Calculated properties

| compound | symmetry | system | observed | method | remark | theoretical band-gap energy [eV] |
|---|---|---|---|---|---|---|
| L10 PtZn | - | at 3 GPa | - | MS2 | - | 0.00 |
| orthorhombic barium lead tin oxide BaPbSn<sub>2</sub>O<sub>6</sub> | Amm2 | +2% biaxial strain in the (001) plane | - | optB88-vdW | doubtful: the gap is so narrow that the bands may be crossed or inverted | 0.07 |
| orthorhombic tungsten molybdenum vanadium sulfide W<sub>2</sub>MoVS<sub>8</sub> | Pmm2 | -1.5% biaxial strain in the (010) plane | - | PBE+D3(BJ) | - | 0.00 |
| monoclinic O<sub>8</sub>SiZr<sub>3</sub> | C2/m | - | - | GW (G₀W₀@PBE) | - | 3.98 |
| tetragonal GeSi<sub>6</sub>Sn | P-42m | - | - | HSE06 | - | 0.67 |
| trigonal gallium aluminum nitride Ga<sub>2</sub>AlN<sub>3</sub> | P3m1 | - | Ga2AlN3 (alloy, P63mc): band gap 4.09 eV (film, photoluminescence peak) | HSE06@PBE | - | 3.84 |
| Sb | Pm-3m | - | Sb (amorphous): band gap 0.1 eV | PBEsol+D3(BJ) | - | 0.00 |
| tetragonal W-Ru-Al compound W<sub>2</sub>RuAl<sub>5</sub> | P4/mmm | - | - | r2SCAN | - | 0.00 |